First-principles data

## trigonal S3 Te1 Zr2 in No. 156
r2SCAN+rVV10 results
remark: doubtful: it includes the strain energy of another functional's geometry
formation energy: -1.45 eV/atom

## monoclinic Nb2 Se7 Te1 W2 in No. 8
r2SCAN+rVV10 results
remark: doubtful: it includes the strain energy of another functional's geometry
formation energy: -0.71 eV/atom

## orthorhombic germanium dioxide (GeO2) in No. 56, under biaxial strain of +1.5% in the (001) plane
rigid-ion Morse (force field) results
volume: 17.0 Å³/atom
measured: unstrained GeO2 (P42/mnm): volume = 9.22 Å³/atom (diffraction)

## Hf3VS8 in P2/m, -1% uniaxial strain along [010]
DFT-PBE results
calculated band gap: 0.00 eV

## zinc-blende aluminum nitride
DFT-PBE results
density: 3.189 g/cm³
mean distance to the nearest neighbour: 1.907 Å
lattice constant a: 4.403 Å
mean distance from the N site to its 4 nearest neighbours: 1.907 Å
measured: a = 4.37 Å (zincblende); AlN (wurtzite, P63mc): density = 3.25 g/cm³ (300 K)

## tetragonal Co1 Ni1 P2 in No. 123
DFT-PBE results
calculated band gap: 0.00 eV

## orthorhombic Co3 Mg1 Ni3 Sn6 in No. 35, under biaxial strain of -1.6% in the (001) plane
DFT-PBEsol results
volume: 15.4 Å³/atom

## SrPbO2 in Pma2
DFT-PBEsol results
remark: without LO-TO splitting
highest zone-center phonon: 327 cm-1